Calculated properties

PBE gives ordered Hg0.125Zn0.875Se0.125Te0.875 in #6 (uniaxially strained by +1% along [001]) a volume of 29.8 Å³ per atom.
PBEsol predicts that Hf2Ti2C3N in #160 (uniaxially strained by +1.6% along [1-100]) has a volume of 11.1 Å³ per atom.
PBE gives CuPt-ordered Ga2PAs in R3m a volume of 22.2 Å³ per atom.
PBE gives PbSnSTe in #123 a volume of 30.7 Å³ per atom.
rev-vdW-DF2 predicts that Mg3H4O5 in #164 has a volume of 8.3 Å³ per atom.
EAM (force field) predicts that WPb2 in #180 (remark: doubtful: it relaxed to a cell whose proportions differ from the given one's by over 8%) has a volume of 25.9 Å³ per atom.
PET-OMAD-S (machine-learned potential) gives Ta2Nb4AsP5 in #44 (under biaxial strain of +1.5% in the (001) plane) a volume of 16.0 Å³ per atom.
PET-OMat-S (machine-learned potential) gives InGa4AlAs6 in #8 a volume of 24.7 Å³ per atom.
PET-OMat-S (machine-learned potential) predicts that ordered LiTa0.5Nb0.5O3 in #146 has a volume of 10.9 Å³ per atom.
PBE+D3(BJ) gives O1-nickel dioxide in #164 (under biaxial strain of -0.75% in the (0001) plane) a volume of 10.0 Å³ per atom.
MACE-MPA-0 (machine-learned potential) gives ordered ZnS0.5Se0.5 in #216 a volume of 22.0 Å³ per atom.
MACE-MPA-0 (machine-learned potential) gives Sc2O3 in R-3 a volume of 12.6 Å³ per atom. As measured, Sc2O3 (Ia-3) has a volume of 11.92 Å³/atom (diffraction).
PBEsol gives TiNbRu2 in #225 a volume of 14.8 Å³ per atom.
r2SCAN predicts that nickel disilicide in #225 has a volume of 13.0 Å³ per atom. As measured, NiSi2 (Fm-3m) has a volume of 13.17 Å³/atom (diffraction).
PBE+D3(BJ) gives Sn2PtSe6 in #164 (uniaxially strained by +1.2% along [11-20]) a volume of 23.5 Å³ per atom.
PBE gives PbSi5Ge6 in P3m1 (+3% uniaxial strain along [0001]) a volume of 23.8 Å³ per atom.
r2SCAN gives Y2NBr3 in #72 (under 3 GPa pressure) a volume of 23.2 Å³ per atom.
GFN1-xTB (tight binding) gives rutile TiO2 in P42/mnm (+2.4% biaxial strain in the (100) plane) a volume of 9.5 Å³ per atom. In the lab, unstrained TiO2 (P42/mnm) shows a volume of 10.39 Å³/atom (300 K, diffraction).
PBE+rVV10L gives Sr2TiN2Br2 in #139 (under 10 GPa pressure) a volume of 17.5 Å³ per atom.
r²SCAN+rVV10 predicts that infinite-layer SrCuO2 in P4/mmm has a volume of 13.1 Å³ per atom.
SevenNet-l3i5 (machine-learned potential) predicts that aluminum nitride in #225 (uniaxially strained by -1% along [111]) has a volume of 8.3 Å³ per atom. When unstrained AlN (P63mc) is measured, the volume is 10.43 Å³/atom (diffraction).
PBE+D3(BJ) predicts that VSeClBr in Imm2 has a volume of 23.3 Å³ per atom.
PBE predicts that Mg2ScTaO6 in Pmm2 has a volume of 14.1 Å³ per atom.
PBE+D3(BJ) predicts that SrSbSe2F in P4/nmm (+2.4% biaxial strain in the (001) plane) has a volume of 24.3 Å³ per atom.
PET-OMat-S (machine-learned potential) gives TiTaNb2N4 in #123 (under 4.5 GPa pressure) a volume of 10.5 Å³ per atom.
LDA gives ScGe2GaS5 in #156 a volume of 18.7 Å³ per atom.
PET-MAD-S 1.6 (machine-learned potential) gives ordered In0.4Ga0.2Al0.4N in #8 a volume of 12.5 Å³ per atom.
PET-OMat-S (machine-learned potential) gives TaSiC2 in #186 (under 6 GPa pressure) a volume of 12.0 Å³ per atom.
rigid-ion Morse (force field) predicts that zinc orthostannate in #55 (under biaxial strain of -0.5% in the (001) plane) has a volume of 11.3 Å³ per atom.
PBEsol predicts that TaNbC2 in R-3m has a volume of 11.0 Å³ per atom.
PBEsol predicts that ordered CdSe0.5Te0.5 in #160 (under biaxial strain of +2% in the (0001) plane) has a volume of 31.9 Å³ per atom.
MACE-MPA-0 (machine-learned potential) gives BaPbSn2S4 in #12 a volume of 28.1 Å³ per atom.